compound; space group; case; method; remark; result; experimental value
LiAuTe; F-43m, #216; -; DFT (r2SCAN); -; formation energy from the elements -0.64 eV/atom; -
ordered Ba0.75Ca0.25Se; P4/mmm, #123; -; DFT-LDA; -; "orientationally averaged electronic relative permittivity εr,∞ 5.547; isotropically averaged refractive index n(λ → ∞) 2.355; Δn (ne − no) 0.004"; -
CsPdBr3; C2/m, #12; -; M06-SX; -; calculated band-gap energy 3.14 eV; -
LaZn3; P63/mmc, #194; -; HISS; -; density of electronic states g(E) within roughly 0.2 eV on either side of the Fermi level 0.554 states/eV per atom; -
ordered GaP0.5As0.25Sb0.25; I-4, #82; -; DFT-LDA; -; CBM effective mass 0.07 m0; -
SrCaMg2; C2/m; -; hybrid DFT (HSE06); -; density of electronic states g(E) within roughly 0.4 eV on either side of the Fermi level 0.722 states/eV per atom; -
ordered LiHgP0.5Sb0.5; R3m, #160; -1.5% axial strain along [1-100] at fixed cross-section; OFR2; -; density of electronic states g(E) within roughly 0.2 eV on either side of the Fermi level 0.080 states/eV per atom; -
La2Ni3Ge; P-6m2, #187; under biaxial strain of +1% in the (0001) plane, other dimensions fixed; DFT (r2SCAN); -; "density of electronic states g(E) within roughly 0.2 eV on either side of the Fermi level 0.662 states/eV per atom; energy relative to the unstrained structure 2.988 meV per atom; average in-plane normal stress (+ tensile, − compressive) 2.280 GPa"; -
rock-salt BAs; -; -; DFT (PBEsol); -; mean atomic volume 12.0 Å³ per atom; BAs (F-43m): volume 13.63 Å³/atom (diffraction)
AgLiSn2Br6; R3, #146; -; DFT (PBEsol); -; bulk modulus B0 21 GPa; -
Ti2Ag2Cu2InAl; P-4m2; -; hybrid DFT (HSE06); -; calculated band-gap energy 0.00 eV; -
SrMgO4; C2, #5; -; vdW-DF2; -; CBM effective mass 1.35 m0; -
ordered Sn0.5Si0.125Ge0.375; R3m, #160; -; r2SCAN+SOC; -; formation energy from the elements 0.11 eV/atom; -
Mo3Ni; Pm-3n, #223; same cell size and shape as Ta3Ni; hybrid DFT (HSE06); "doubtful: the cells may be in different spin or electronic states, so their differences needn't come from the stated change; without LO-TO splitting"; ω_max(Γ) 148 cm⁻¹; -
RbAgSb2S4; C2; on the lattice of RbKSb2S4; DFT (PBEsol); "doubtful: a control may not isolate what it is meant to, or may not be quite as described; without LO-TO splitting"; ω_max(Γ) 321 cm⁻¹; -
ordered In0.5Ga0.5S0.5Te0.5; P-3m1, #164; -; rVV10; -; mean atomic volume 29.3 Å³ per atom; -
ordered Hg0.25Zn0.75Se; R3m, #160; -; PET-OMat-S (machine-learned potential); without LO-TO splitting; ω_max(Γ) 220 cm⁻¹; -
wurtzite BP; -; uniaxially strained by +1.6% along [0001]; DFT (PBEsol); -; mean atomic volume 11.7 Å³ per atom; unstrained BP (F-43m): volume 11.68 Å³/atom (diffraction)
Ir2ZnGa; P4/mmm, #123; -; SevenNet-0 (machine-learned potential); without LO-TO splitting; ω_max(Γ) 235 cm⁻¹; -
Cu2CdIn2Se5; Cm, #8; -; GAM; -; formation energy from the elements -0.35 eV/atom; -
CaCuAs; P63/mmc, #194; -; DFT (r2SCAN); -; mean atomic volume 19.8 Å³ per atom; -
FrYSe2; R-3m, #166; -; HISS; -; "calculated smallest direct gap 3.397 eV; mh* (harmonic average over directions) 0.498 m0; Voigt–Reuss–Hill shear modulus 23.66 GPa; Hill-averaged Young's modulus 59.08 GPa; C11 71.44 GPa; C12 20.29 GPa"; -
SrAu2Al; R-3m, #166; -; r2SCAN+SOC; -; formation energy from the elements -0.72 eV/atom; -
Zr4SiC2Sb; P-6m2, #187; -; MACE-MPA-0 (machine-learned potential); -; mean atomic volume 17.0 Å³ per atom; -